According to HSE06@PBE, a 2D form of hafnium(IV) selenide (HfSe2) (in-plane uniaxial ε = +1.6%, ⊥ shortest lattice translation) has an electron affinity χ of 4.58 eV.
According to SCAN, face-centered cubic elemental tantalum has an average volume per atom of 18.1 Å^3/atom. When Ta (P-421m) is measured, the volume is 18.34 Å³/atom (diffraction).
At the r²SCAN level, GaAlO3 in No. 31 (remark: doubtful) shows a hole effective mass m_h* harmonically averaged over directions of 2.433 mₑ.
According to PET-MAD-S 1.6 (machine-learned potential), TaSbO5 in P2/m (-1.2% biaxial strain in the (001) plane) has a strain energy of 5.642 meV/atom and a mean in-plane stress (negative in compression) of -6.126 GPa.
According to PET-MAD-S 1.6 (machine-learned potential), PbCdS2 in No. 166 has an average volume per atom of 23.3 Å^3/atom.
According to GGA-PBEsol, CeNi5 in No. 191 (Imm2 input geometry, external pressure 12 GPa) has an average volume per atom of 12.4 Å^3/atom. Experimentally, CeNi5 (P6/mmm) at ambient pressure has a volume of 13.62 Å³/atom (diffraction).
At the r²SCAN level, Ba3ZrTi2O9 in No. 123 (remark: doubtful) shows a hole effective mass m_h* harmonically averaged over directions of 1.293 mₑ.
According to GGA-PBEsol, HfSn3O8 in No. 111 has an electron effective mass m* of 0.23 mₑ.
According to r²SCAN, ordered Hf0.5Zr0.5SiSe4 in No. 21 has a formation energy per atom of -0.70 eV/atom.
According to GGA-PBEsol, Ba2Ag2PBi in No. 187 ((11-20) in-plane biaxial strain of +0.75%) has a strain energy of 0.749 meV/atom and a mean in-plane stress (negative in compression) of 0.548 GPa.
According to GGA-PBEsol, PtGe2Te3 in No. 71 has an electronic density of states near the Fermi level (within about 0.2 eV) of 0.410 states/eV per atom.
According to GGA-PBEsol, Fe in I4/mmm (-1% biaxial strain in the (100) plane) has a total magnetic moment per atom of 0.00 μ_B/atom. When Fe (bct, I4/mmm) is measured, the saturation moment per atom is 2.2 μB (40 K, 0.8 nm film on MgO(001), Au capped, polarised neutron reflection).
At the GGA-PBE level, YZnGaO4 in R3m (-0.8% biaxial strain in the (10-10) plane) shows a strain energy of 1.068 meV/atom and a mean in-plane stress (negative in compression) of -1.730 GPa.
According to PBEsol+U, KLaTi2O6 in Amm2 (-1% biaxial strain in the (001) plane) has a theoretical direct gap E_g,dir of 2.382 eV.
According to GGA-PBE, CdSiH3F3 in Pmmm has an average volume per atom of 14.7 Å^3/atom.
According to rVV10, Ge2SbGaTe5 in No. 156 has a formation energy per atom of -0.11 eV/atom.